First-principles data

hybrid DFT (HSE06) run on monoclinic CoIr3Ru (C2/m) finished: calculated energy band gap = 0.00 eV
MS0 run on rhombohedral HfKS2 (R-3m) finished: calculated energy band gap = 0.00 eV
rVV10 run on dicobalt triselenide, (0001)-oriented film, slab thickness of about 10 Å (remark: doubtful: the cell's symmetry or starting geometry may have kept it from a lower structure) finished: calculated energy band gap = 0.00 eV
hybrid DFT (HSE06) run on BaMoSbO6 (P312), (11-20) surface, 5.4 Å film (remark: doubtful: the cell's symmetry or starting geometry may have kept it from a lower structure) finished: calculated energy band gap = 0.66 eV
optB88-vdW run on orthorhombic Al3HfScZr (Imm2) finished: calculated energy band gap = 0.00 eV
DFT (LDA) run on orthorhombic In2MgRh (Cmcm), (001)-oriented surface, film thickness 16.8 Å finished: calculated energy band gap = 0.00 eV
hybrid DFT (HSE06) run on tetragonal Na4Se4Sn (P-42_1c), (101)-oriented surface, film thickness 10.8 Å finished: calculated energy band gap = 2.71 eV; vs measured: bulk Na4Se4Sn (tetragonal): band gap 2.17 eV (single crystal)
DFT (r2SCAN) run on Zn2GeSiAs4 (I-4) finished: calculated energy band gap = 0.99 eV
PBEsol+DMFT run on hexagonal CoGa3Ti2 (P6_3/mmc), (10-10)-oriented surface, film thickness 8.7 Å finished: calculated energy band gap = 0.00 eV
r²SCAN+D3(BJ)-ATM run on monoclinic ordered Sc0.2In0.8N (Cm) finished: calculated energy band gap = 0.83 eV
DFT (r2SCAN) run on tetragonal ClCuIO2Sr2 (I4mm), (100)-oriented surface, film thickness 7.9 Å finished: calculated energy band gap = 0.00 eV
HSEsol run on tetragonal zinc monoselenide (P4_2/mnm), (101)-oriented surface, film thickness 10.4 Å finished: calculated energy band gap = 2.87 eV; vs measured: bulk ZnSe (phase not stated): band gap 2.7 eV (300 K, direct; zincblende and wurtzite not distinguished)
hybrid DFT (HSE06) run on tetragonal ordered Hf0.25Zr0.25Ti0.5O2 (I-4) finished: calculated energy band gap = 4.86 eV
HISS run on orthorhombic Ag2Au6Ge (Cmmm), (010)-oriented surface, film thickness 14.1 Å finished: calculated energy band gap = 0.00 eV
DFT (r2SCAN) run on cubic AsRhS (P2_13), (110)-oriented surface, film thickness 4.1 Å finished: calculated energy band gap = 0.27 eV; vs measured: bulk AsRhS (phase not stated): band gap 1.2 eV
DFT (r2SCAN) run on cubic AgCa (Pm-3m) finished: calculated energy band gap = 0.00 eV
hybrid DFT (HSE06) run on monoclinic Li2N5Ta3 (C2/m), (110)-oriented surface, film thickness 7.7 Å finished: calculated energy band gap = 0.39 eV
hybrid DFT (HSE06) run on orthorhombic BrCdCl3Na2 (Amm2) finished: calculated energy band gap = 4.51 eV
hybrid DFT (HSE06) run on trigonal InSn2Te3 (P-3m1), (11-20)-oriented surface, film thickness 4.4 Å finished: calculated energy band gap = 0.00 eV
HISS run on monoclinic copper metagermanate (P2_1/c), (010)-oriented surface, film thickness 6.8 Å finished: calculated energy band gap = 4.35 eV; vs measured: bulk CuGeO3 (Pmma): optical gap 3.5 eV (roughly, at an unstated temperature, from the absorption edge)
DFT (r2SCAN) run on In2Ga3P2Sb3 (Cm), (010) surface, 8.5 Å film finished: calculated energy band gap = 1.19 eV
r²SCAN+SOC run on cubic AlIrRuTi (F-43m), (110)-oriented surface, film thickness 12.8 Å finished: calculated energy band gap = 0.00 eV
hybrid DFT (HSE06) run on tetragonal AgBa5 (P4/mmm), (110)-oriented surface, film thickness 11.7 Å finished: calculated energy band gap = 0.00 eV
DFT (LDA) run on pilsenite (Bi4Te3), (11-20)-oriented surface, film thickness 4.5 Å finished: calculated energy band gap = 0.00 eV
hybrid DFT (HSE06) run on BaZrWN4 (P21/m), (110) surface, 8.0 Å film (remark: doubtful: the cells may differ in a second way, such as a distortion that only some of them made, so their differences needn't come from the stated change) finished: calculated energy band gap = 2.79 eV
DFT (r2SCAN) run on BaSr2Pd2 (Cmc21) finished: calculated energy band gap = 0.00 eV
DFT (r2SCAN) run on trigonal ordered In0.25Ga0.5Al0.25P (P3m1), (11-20)-oriented surface, film thickness 9.8 Å finished: calculated energy band gap = 1.84 eV
hybrid DFT (HSE06) run on tetragonal Fe2MnNi3 (P4/nmm), (100)-oriented surface, film thickness 7.0 Å finished: calculated energy band gap = 0.00 eV
HISS run on Zr3Ir (I-42m), (100) surface, 13.3 Å film finished: calculated energy band gap = 0.00 eV; vs measured: bulk Zr3Ir (I-42m): band gap 0 eV (a metal, no gap)
hybrid DFT (HSE06) run on Co2Ni3As2 (Ibam), (110) surface, 10.0 Å film finished: calculated energy band gap = 0.00 eV
DFT-PBEsol run on tetragonal Al5PdRh4 (P4/mmm) finished: calculated energy band gap = 0.00 eV
DFT-PBEsol run on monoclinic ordered CuAl0.75Ga0.25Te2 (C2) finished: calculated energy band gap = 0.69 eV